Computed values

| compound | symmetry | case | method | remark | result | experimental value |
|---|---|---|---|---|---|---|
| Ba2Sr2As2O | No. 139 | - | DFT (r2SCAN) | - | direction-averaged hole mass mh (harmonic mean) 0.321 mₑ; G_VRH 30.69 GPa; isotropic Young's modulus in the Voigt–Reuss–Hill (VRH) scheme 75.64 GPa; elastic stiffness c11 100.2 GPa; elastic stiffness c12 24.27 GPa | - |
| Ru7Pd | No. 229 | constrained to the Fe7Pd lattice | DFT (PBEsol) | - | computed band gap Eg 0.00 eV | - |
| KMoCl6 | No. 148 | - | PBEsol+DMFT | - | largest persistent d-electron local moment in the paramagnet 0.895 Bohr magnetons; largest unscreened (instantaneous) d-shell local moment 1.798 Bohr magnetons; quasiparticle mass enhancement 1.812 | - |
| Ta2Nb2Co4Si3Ge | No. 121 | - | DFT (r2SCAN) | - | enthalpy of formation -0.60 eV/atom | - |
| TaNb3S8 | No. 12 | - | optB86b-vdW | - | average DOS within approximately ±0.4 eV of the Fermi level 0.518 states/eV per atom | - |
| In5P4Sb | No. 8 | - | DFT (r2SCAN) | - | V/N 27.4 Å³ per atom | - |
| CsSnFBr2 | P21/m | at 6 GPa | DFT (PBEsol) | doubtful: two programs disagree under PBEsol | frequency of the lowest Γ-point optical mode (negative values denote imaginary frequencies) 48.27 1/cm | - |
| Mg3Hf2ZrIr3Al3 | No. 44 | - | hybrid DFT (HSE06) | - | highest Γ-point phonon frequency of the simulation cell 373.1 1/cm; energy of mixing ΔE_mix (reference states: MgZrIrAl and MgHfIrAl, both in space group F-43m) -0.158 meV atom⁻¹ | - |
| MnBeZn2O4 | I-42m | -2.4% uniaxial strain along [110] | AM05 | - | maximum local spin moment 3.849 Bohr magnetons | - |
| Hf3BN2 | No. 71 | under biaxial strain of -2.25% in the (001) plane | CHGNet 0.3.0 (machine-learned potential) | - | frequency of the lowest Γ-point optical mode (negative values denote imaginary frequencies) 79.98 1/cm | - |
| CuInSiS4 | No. 82 | under biaxial strain of +1% in the (001) plane | DFT (r2SCAN) | without LO-TO splitting | ω_max(Γ) 522 1/cm | - |
| Li3VS3Se | No. 160 | - | DFT (PBEsol) | - | V/N 26.2 Å³ per atom | - |
| SrCaCoAl | Cm | - | DFT (r2SCAN) | - | V/N 29.6 Å³ per atom | - |
| La2Au4ZnGaIn2 | No. 21 | - | hybrid DFT (HSE06) | - | enthalpy of formation -0.64 eV/atom | - |
| TiSi2-type TiGe2 | - | - | optPBE-vdW | - | V/N 16.4 Å³ per atom | volume = 15.97 Å³/atom (diffraction) |
| Hf2FeCu | No. 225 | - | PET-OMat-S (machine-learned potential) | - | longitudinal sound speed in the polycrystalline material 4.064 km/s; polycrystalline transverse sound velocity 1.898 km/s; elastic Debye temperature θD 251.9 K | - |